DFT results

With TM, we obtain for SrTiIrGa (F-43m) a volume of 17.8 Å³ per atom.
With vdW-DF-C09, we obtain for FeIr3 (P4/mmm) (+0.75% biaxial strain in the (001) plane) a density of states N(E) averaged over approximately EF ± 0.4 eV of 1.084 states/eV per atom and a largest atomic spin magnetic moment of 2.292 μ_B.
Calculations on KCdAs (P4/nmm) with r2SCAN meta-GGA yield a unit-cell edge length a of 4.572 Å, a cell length c of 7.917 Å, a theoretical density of 4.545 g/cc and an average nearest-neighbor distance of 3.015 Å.
Calculations on ScTaN2O (Ima2) with optB86b-vdW yield an effective mass of electrons of 0.47 m_0.
Calculations on fluorite-type PtSn2 (-2.4% biaxial strain in the (110) plane) with PET-OMAD-S (machine-learned potential) yield a strain energy Es of 7.001 meV per atom and an average in-plane stress (σxx + σyy)/2 (tensile > 0) of -2.186 GPa.
With GGA-PBEsol, we obtain for ScZnNiIn (F-43m) a Debye temperature from elastic wave velocities of 317.7 K.
Calculations on AuIrO2 (P63/mmc) with SevenNet-l3i5 (machine-learned potential) yield a VRH shear modulus G of 34.15 GPa, a Young's modulus (Voigt–Reuss–Hill average) of 96.91 GPa, an elastic tensor component C11 of 259.6 GPa, an elastic tensor component C12 of 191.8 GPa, an elastic tensor component C13 of 162.9 GPa and an elastic tensor component C33 of 244.1 GPa.
With r2SCAN meta-GGA, we obtain for W7Cu (C2/m) (on the lattice of W7Ag) an electron-phonon mass enhancement parameter λ of 0.303 and an electronic mean free path at T = 300 K of 9.900 nm.
Calculations on FeB-type HfB (Pnma) with DFT-LDA yield a volume of 12.4 Å³ per atom.
With MACE-MPA-0 (machine-learned potential), we obtain for La6As3P (Cm) a VRH shear modulus G of 14.75 GPa, a Young's modulus (Voigt–Reuss–Hill average) of 38.63 GPa, a maximum zone-centre phonon frequency ω_max of the modelled cell of 231.0 cm⁻¹, an excess enthalpy over a mechanical mixture of P-3m1 La3P2 and P-3m1 La3As2 of 0.205 meV per atom, a Poisson's ratio (Voigt–Reuss–Hill average) of 0.309 and a longitudinal wave speed cL in a polycrystal of 3.137 km/s.
Calculations on Nb4C2SeSTe2 (Cm) (+0.5% biaxial strain in the (100) plane) with HSE06+D3(BJ) yield a computed VBM–CBM gap of 0.00 eV.
With r²SCAN+D3(BJ), we obtain for 2H-niobium disulfide (P63/mmc) (+1% uniaxial strain along [11-20]) a unit-cell edge length a of 3.333 Å, a cell length c of 11.94 Å, a theoretical density of 4.513 g/cc, an average nearest-neighbor distance of 2.469 Å, a shortest center-to-vertex distance in the Nb coordination polyhedron of 2.469 Å and a longest Nb–X distance (X = first-shell neighbor) of 2.477 Å. Measurements on unstrained NbS2 (P63/mmc) find a = 3.32, c = 11.97 Å (powder X-ray diffraction). Measurements on unstrained NbS2 (hexagonal, P63/mmc) find a density of 4.41 g/cm³.
Calculations on CoNi2AgAl4 (P4/mmm) with GGA-PBEsol yield a lowest optical-branch frequency at the BZ center (negative for an imaginary mode) of 117.0 cm⁻¹, a phonon resistivity ρph perpendicular to c at T = 300 K of 11.11 μΩ cm, a phonon-limited electrical resistivity ρc at 300 K of 12.38 μΩ cm, an electron-phonon mass enhancement parameter λ of 0.385 and an electronic mean free path at T = 300 K of 10.89 nm.
With mBEEF, we obtain for Be6S5O (P31m) (+1.6% biaxial strain in the (0001) plane) a computed VBM–CBM gap of 4.25 eV.
With HSE06 hybrid DFT, we obtain for HfNb2TaC4 (Pmm2) a volume of 11.4 Å³ per atom.
With HSE06 hybrid DFT, we obtain for LuFCl2 (C2/c) (at 16 GPa) a computed VBM–CBM gap of 6.30 eV.
With GFN1-xTB (tight binding), we obtain for nickel disilicide (Fm-3m) (+3% uniaxial strain along [110]) (remark: without LO-TO splitting) a highest phonon wavenumber at q = 0 (without LO–TO splitting) of 241 cm⁻¹.
Calculations on CrRh4 (I4/m) with r2SCAN meta-GGA yield a unit-cell edge length a of 5.987 Å, a cell length c of 3.805 Å, a theoretical density of 11.29 g/cc and an average nearest-neighbor distance of 2.668 Å.
With optPBE-vdW, we obtain for TiWS2Te2 (P-6m2) (+2% uniaxial strain along [11-20]) (remark: without LO-TO splitting) a highest phonon wavenumber at q = 0 (without LO–TO splitting) of 348 cm⁻¹.
Calculations on TiSi4C5 (I-4m2) with r2SCAN meta-GGA yield a theoretical density of 3.361 g/cc, an average nearest-neighbor distance of 1.904 Å, a unit-cell edge length a of 3.120 Å, a cell length c of 22.35 Å and a mean Ti-site bond distance (CN = 4) of 2.017 Å.
With r²SCAN+rVV10, we obtain for Pt2ZrS4Te2 (P3m1) an elastic tensor component C33 of 31.45 GPa, an elastic tensor component C44 of 19.03 GPa and a Poisson's ratio (Voigt–Reuss–Hill average) of 0.217.
Calculations on Pd3Ag (Pm-3m) (-2.25% biaxial strain in the (001) plane) with MVS yield a density of states N(E) averaged over approximately EF ± 0.2 eV of 0.999 states/eV per atom.
Calculations on Ta3NbAl4 (Pm) with MACE-MPA-0 (machine-learned potential) yield a lowest optical-branch frequency at the BZ center (negative for an imaginary mode) of 78.96 cm⁻¹.
Calculations on PdCu4 (I4/m) with MACE-MPA-0 (machine-learned potential) (remark: without LO-TO splitting) yield a highest phonon wavenumber at q = 0 (without LO–TO splitting) of 207 cm⁻¹.